Simulation summary

* CdHg3Zn2Te6 [P1]: DFT (PBEsol) volume per atom 32.0 Å³/atom
* FeB-type HfSi: PET-MAD-S 1.6 (machine-learned potential) volume per atom 16.9 Å³/atom; vs experimental value: volume = 16.97 Å³/atom (diffraction)
* Al3NPAs [P3m1]: PET-OMat-S (machine-learned potential) volume per atom 17.9 Å³/atom
* CrFeAs [P4/nmm]: AM05 (remark: doubtful) volume per atom 12.3 Å³/atom
* mohite (Cu2SnS3): DFT (PBEsol) volume per atom 19.5 Å³/atom; vs experimental value: volume = 20.06 Å³/atom (293 K, diffraction)
* InAlS3 [R32]: PBE+D3 volume per atom 19.7 Å³/atom
* PbBr2 [Pnma]: rev-vdW-DF2 volume per atom 36.5 Å³/atom
* TaTe2 [P6_3mc]: PBE+D3(BJ) volume per atom 25.3 Å³/atom; vs experimental value: TaTe2 (C2/m): volume = 26.32 Å³/atom (diffraction)
* 1T-PtTe2: rVV10 volume per atom 26.7 Å³/atom; vs experimental value: volume = 24.43 Å³/atom (diffraction)
* CdCl2 [R-3m]: PET-OMat-S+D3(BJ) (machine-learned potential) volume per atom 25.2 Å³/atom; vs experimental value: volume = 24.94 Å³/atom (diffraction)
* CaNi2Si2 [I4/mmm]: DFT (PBE) volume per atom 15.5 Å³/atom
* Au2CuSn3 [P-3m1]: PET-MAD-S 1.6 (machine-learned potential) volume per atom 21.5 Å³/atom
* zircon ThGeO4: DFT (PBEsol) volume per atom 14.3 Å³/atom; vs experimental value: volume = 14.24 Å³/atom (diffraction)
* MgHfTiO5 [Amm2]: r2SCAN meta-GGA volume per atom 12.3 Å³/atom
* Cu4OSe [P-43m]: r2SCAN+rVV10 volume per atom 17.0 Å³/atom
* α-quartz GeO2: DFT (PBEsol) volume per atom 13.6 Å³/atom; vs experimental value: volume = 13.54 Å³/atom (298 K, diffraction)
* K3B2Nb3O12 [P-62m]: MACE-MPA-0 (machine-learned potential) volume per atom 13.7 Å³/atom; vs experimental value: volume = 13.29 Å³/atom (diffraction)
* W3AlMo2N6 [Cm]: DFT (PBE) volume per atom 10.0 Å³/atom
* BiSbAs2O8 [Pm]: SevenNet-l3i5 (machine-learned potential) volume per atom 15.8 Å³/atom
* brucite MgH2O2 [P-3m1]: rev-vdW-DF2 volume per atom 8.0 Å³/atom; vs experimental value: volume = 8.20 Å³/atom (diffraction)
* rock-salt PbTe [Fm-3m]: MACE-MPA-0 (machine-learned potential) volume per atom 35.4 Å³/atom; vs experimental value: volume = 33.60 Å³/atom (diffraction)
* MgHgZnTe3 [P3m1]: PET-MAD-S 1.6 (machine-learned potential) volume per atom 32.5 Å³/atom
* perovskite BaZrS3: DFT (PBEsol) volume per atom 24.4 Å³/atom
* Al3GaN4 [Pm-3m]: MS2 volume per atom 8.6 Å³/atom
* Ca2TiMnO6 [P4/mmm]: DFT (PBEsol) volume per atom 10.8 Å³/atom
* ZnS [Cmc21]: SevenNet-0 (machine-learned potential) volume per atom 20.3 Å³/atom; vs experimental value: ZnS (10-layer polytype, P63mc): volume = 19.76 Å³/atom (diffraction)
* Si [P43212]: GFN1-xTB (tight binding) volume per atom 20.2 Å³/atom; vs experimental value: Si (Fd-3m): volume = 20.02 Å³/atom (298 K, diffraction)
* GaAlO3 [Cm]: revPBE volume per atom 10.5 Å³/atom
* NaCl-type RbH: optB88-vdW volume per atom 26.5 Å³/atom; vs experimental value: volume = 27.50 Å³/atom (diffraction)
* LaSn2Pb [P4/mmm]: PET-OMat-S (machine-learned potential) volume per atom 28.9 Å³/atom
* Hf2ZrPtS8 [P-1]: DFT-LDA volume per atom 19.9 Å³/atom
* NiPt3Ge2Si2 [Pm]: optB88-vdW volume per atom 15.8 Å³/atom